DFT results

Task: estimate the DFT (PBEsol) result for a freestanding sheet of MgAu2SiS4.
Answer: theoretical smallest direct gap 2.064 eV

Q: What does PET-OMat-S (machine-learned potential) give for ordered PbMo0.5W0.5O4 (I-4) (-3% uniaxial strain along [110])?
A: The volume is 15.5 Å³/atom.

Task: estimate the DFT (PBE) result for TiNbGe2 (Amm2).
Answer: volume 16.9 Å³/atom

Task: estimate the DFT (PBEsol) result for YNi2Al3 (P6/mmm) (-4.5% biaxial strain in the (11-20) plane, other dimensions held) (remark: doubtful: the average over energy may be far from the value at the Fermi level itself, and can even change the other way).
Answer: density of states within about 0.4 eV of the Fermi level 0.458 states/eV per atom

Task: estimate the optB88-vdW result for ZrSSe (P-6m2).
Answer: volume 24.3 Å³/atom

Q: What does DFT (PBEsol) give for ordered Nb0.25Ta0.75Si (Pmm2) (on the lattice of ZrTa3Si4)?
A: The theoretical band gap is 0.00 eV.

Q: What does PET-OMat-S (machine-learned potential) give for SbFe3O6 (R3)?
A: The shear modulus (Hill average) is 48.31 GPa, the Young's modulus (Hill average) is 130.5 GPa, the elastic constant C11 is 256.2 GPa, the elastic constant C12 is 128.3 GPa, the elastic constant C13 is 96.18 GPa and the elastic constant C33 is 184.8 GPa.

Q: What does PBE+D3(BJ) give for ordered AlTe0.25Se0.25S0.5 (P3m1)?
A: The mean electron effective mass is 0.74 m_e.

Task: estimate the DFT (PBEsol) result for face-centered cubic Ni.
Answer: density of states within about 0.2 eV of the Fermi level 1.618 states/eV per atom, mean Fermi velocity 2.964 10⁵ m/s, spin polarisation near the Fermi level -79.58 %, shear modulus (Hill average) 111.7 GPa, Young's modulus (Hill average) 288.7 GPa and elastic constant C11 325.3 GPa
Measurements on it find a shear modulus of 79.3 GPa (polycrystal), a Young's modulus of 210 GPa (298 K) and a C11 of 261.4 GPa (single crystal, 4 K, 10 MHz pulse-echo).

Q: What does DFT-LDA give for HfMn2 (P63/mmc)?
A: The lattice constant a is 4.779 Å, the lattice constant c is 7.948 Å, the density is 12.18 g/cm³ and the mean distance to the nearest neighbour is 2.506 Å.
As measured, it has a = 5.007, c = 8.237 Å (MgZn2 type (C14)).

Q: What does DFT (PBEsol) give for AlTaO4 (C2/c)?
A: The shortest distance from Al to another atom is 1.811 Å.

Q: What does GW (G0W0 from PBE) give for CdSe (F-43m) (on the lattice of CdS)?
A: The theoretical band gap is 1.61 eV.
When unstrained CdSe (sphalerite, F-43m) is measured, the band gap is 1.7 eV (300 K, direct).

Q: What does PBE+D3(BJ) give for Br2Cl3F3 (Cm) (-3.6% uniaxial strain along [010], other dimensions held) (remark: doubtful)?
A: The mean electron effective mass is 1.00 m_e.

Q: What does CHGNet 0.3.0 (machine-learned potential) give for Fe2Co3Pt3 (P-4m2) (+0.8% biaxial strain in the (001) plane)?
A: The energy relative to the unstrained cell is 0.266 meV/atom and the mean in-plane stress, positive in tension is 0.373 GPa.

Task: estimate the GFN1-xTB (tight binding) result for W3MoSe8 (Pmm2) (+1% biaxial strain in the (010) plane).
Answer: volume 19.4 Å³/atom

Q: What does DFT (PBEsol) give for WTiO4 (Cmmm) (+2.4% uniaxial strain along [010], other dimensions held)?
A: The mean distance to the nearest neighbour is 1.985 Å, the shortest distance from W to its first shell of neighbours is 1.960 Å and the longest distance from W to its first shell of neighbours is 2.034 Å.

Task: estimate the DFT (PBEsol) result for wurtzite ZnSe (P63mc).
Answer: elastic constant C33 124.7 GPa, elastic constant C44 23.48 GPa, Poisson's ratio (Hill average) 0.311, longitudinal speed of sound in a polycrystal 4.381 km/s, transverse speed of sound in a polycrystal 2.293 km/s and elastic Debye temperature 271.0 K
Experimentally, ZnSe (F-43m) has a Poisson's ratio of 0.28 (polycrystal, CVD), a longitudinal speed of sound of 4.58 km/s, a transverse speed of sound of 2.46 km/s and a Debye temperature of 273 K.

Task: estimate the DFT (PBE) result for TiTaMo4 (Amm2).
Answer: density of states within about 0.2 eV of the Fermi level 0.651 states/eV per atom

Task: estimate the LAK result for a freestanding sheet of HSnPO3.
Answer: ionization energy 6.20 eV

Q: What does r2SCAN+D3(BJ) give for ordered MoReS0.5Se3.5 (P3m1)?
A: The lattice constant a is 3.294 Å, the lattice constant c is 25.48 Å, the density is 7.973 g/cm³, the mean distance to the nearest neighbour is 2.499 Å, the shortest distance from Re to its first shell of neighbours is 2.498 Å and the longest distance from Re to its first shell of neighbours is 2.522 Å.

Task: estimate the DFT (PBE) result for a freestanding sheet of ordered BiSbS0.5Te2.5.
Answer: formation energy -0.18 eV/atom

Q: What does AM05 give for CoSb6Te2 (P-62m) (remark: doubtful: it includes the strain energy of another functional's geometry)?
A: The formation energy is 0.19 eV/atom.

Q: What does DFT-LDA give for MnFe2Ni (P4/mmm) (-2% uniaxial strain along [001]) (remark: doubtful)?
A: The density of states within about 0.2 eV of the Fermi level is 1.351 states/eV per atom, the mean Fermi velocity is 2.826 10⁵ m/s, the spin polarisation near the Fermi level is -3.25 %, the largest spin moment on one atom is 1.154 μB, the energy relative to the unstrained cell is 3.168 meV/atom and the uniaxial stress, positive in tension is -5.179 GPa.

Task: estimate the HSE03 result for ordered ScGa0.5Al0.5O3 (R3).
Answer: theoretical band gap 5.98 eV